Calculated properties

Measurements on GaTe (C2/m) find a volume of 29.94 Å³/atom (diffraction). According to PET-OMat-S (machine-learned potential), rock-salt GaTe [Fm-3m] has a volume of 26.0 Å³/atom. At the GFN1-xTB (tight binding) level, trigonal ordered InP0.75As0.25 [P3m1] shows a volume of 27.0 Å³/atom. According to DFT-LDA, ZnCo2In [P4/mmm] has a volume of 12.6 Å³/atom. According to HSE06 hybrid DFT, rhombohedral CdO6SiY2 [R-3] has a volume of 11.6 Å³/atom. At the optB88-vdW level, monoclinic Ge2TaTi [P2/m] shows a volume of 16.8 Å³/atom. According to PET-MAD-S 1.6 (machine-learned potential), LiCaZnF6 [P312] has a volume of 12.2 Å³/atom. At the r2SCAN meta-GGA level, HfFe5 [F-43m] (at 5 GPa) shows a volume of 13.0 Å³/atom. According to PET-MAD-S 1.6 (machine-learned potential), hexagonal copper trifluoride [P6322] (-2% (10-10) biaxial strain) has a volume of 10.4 Å³/atom. In experiments on Ru (P63/mmc), the volume is 13.55 Å³/atom (diffraction). According to PET-OMAD-S (machine-learned potential), fcc ruthenium metal has a volume of 13.4 Å³/atom. At the HSE06 hybrid DFT level, rhombohedral ordered GeS0.6Se0.4 [R-3m] shows a volume of 20.6 Å³/atom. According to r2SCAN meta-GGA, tetragonal Ce4GeMn4Si3 [I4mm] has a volume of 18.7 Å³/atom. At the DFT (PBEsol) level, monoclinic CdGeLi2Se2Te2 [C2] shows a volume of 26.8 Å³/atom. At the DFT-LDA level, tetragonal CaO2Sn2Sr5 [I4/mmm] shows a volume of 24.6 Å³/atom. At the r2SCAN meta-GGA level, rhombohedral NSnZr2 [R-3m] shows a volume of 17.5 Å³/atom. At the GFN1-xTB (tight binding) level, Al6P3As2Sb [P-4m2] shows a volume of 21.9 Å³/atom. Experiment gives unstrained ZrO (Fm-3m) a volume of 12.33 Å³/atom (diffraction). At the r2SCAN meta-GGA level, hexagonal ZrO [P-62m] (+1.6% uniaxial strain along [1-100]) shows a volume of 13.0 Å³/atom.